Simulation summary

PET-OMAD-S (machine-learned potential) run on B1 HfN, pressurized to 12 GPa finished: mean atomic volume = 10.9 Å3/atom; vs observed: HfN (Fm-3m) at ambient pressure: volume 11.53 Å³/atom (diffraction)
DFT-PBE run on AgAl (#156) finished: mean atomic volume = 17.2 Å3/atom; vs observed: AgAl (R-3m): volume 17.18 Å³/atom (diffraction)
DFT-PBE run on A15 Nb3Sb finished: mean atomic volume = 18.5 Å3/atom; vs observed: volume 18.24 Å³/atom (diffraction)
DFT-PBE run on Mg2Si (#225) finished: mean atomic volume = 21.4 Å3/atom; vs observed: volume 21.22 Å³/atom (diffraction)
DFT-PBEsol run on B1 KF, (001) biaxial strain, ε = +1% finished: mean atomic volume = 19.0 Å3/atom; vs observed: unstrained KF (Fm-3m): volume 19.11 Å³/atom (diffraction)
DFT-PBEsol run on Na2Te (Fm-3m) finished: mean atomic volume = 31.8 Å3/atom; vs observed: volume 32.60 Å³/atom (diffraction)
DFT-PBEsol run on zincblende HgSe, pressurized to 4 GPa finished: mean atomic volume = 27.2 Å3/atom; vs observed: HgSe (F-43m) at ambient pressure: volume 27.98 Å³/atom (diffraction)
DFT-PBEsol run on ZB GaAs, (111) biaxial strain, ε = -1.5% finished: mean atomic volume = 22.5 Å3/atom; vs observed: unstrained GaAs (F-43m): volume 22.59 Å³/atom (diffraction)
DFT-r2SCAN run on zincblende SiGe (#216), (001) biaxial strain, ε = -1.5% finished: mean atomic volume = 20.9 Å3/atom
DFT-PBEsol run on Ta (#229) finished: mean atomic volume = 17.7 Å3/atom; vs observed: volume 18.01 Å³/atom (diffraction)
non-SCC DFTB (tight binding) run on rutile-type SiO2, pressurized to 16 GPa finished: mean atomic volume = 7.2 Å3/atom; vs observed: SiO2 (P42/mnm) at ambient pressure: volume 7.75 Å³/atom (diffraction)
DFT-PBE run on zincblende HgS finished: mean atomic volume = 27.0 Å3/atom; vs observed: volume 25.05 Å³/atom (diffraction)
DFT-PBE run on CaCuO2 (P4/mmm) finished: mean atomic volume = 12.1 Å3/atom
DFT-r2SCAN run on Ba (#225) finished: mean atomic volume = 67.2 Å3/atom; vs observed: Ba (Im-3m): volume 62.50 Å³/atom (5 K, diffraction)
DFT-r2SCAN run on Nb2ZrCN2 (#156) finished: mean atomic volume = 11.4 Å3/atom
DFT (LDA) run on Pb2TeS (#123) finished: mean atomic volume = 29.0 Å3/atom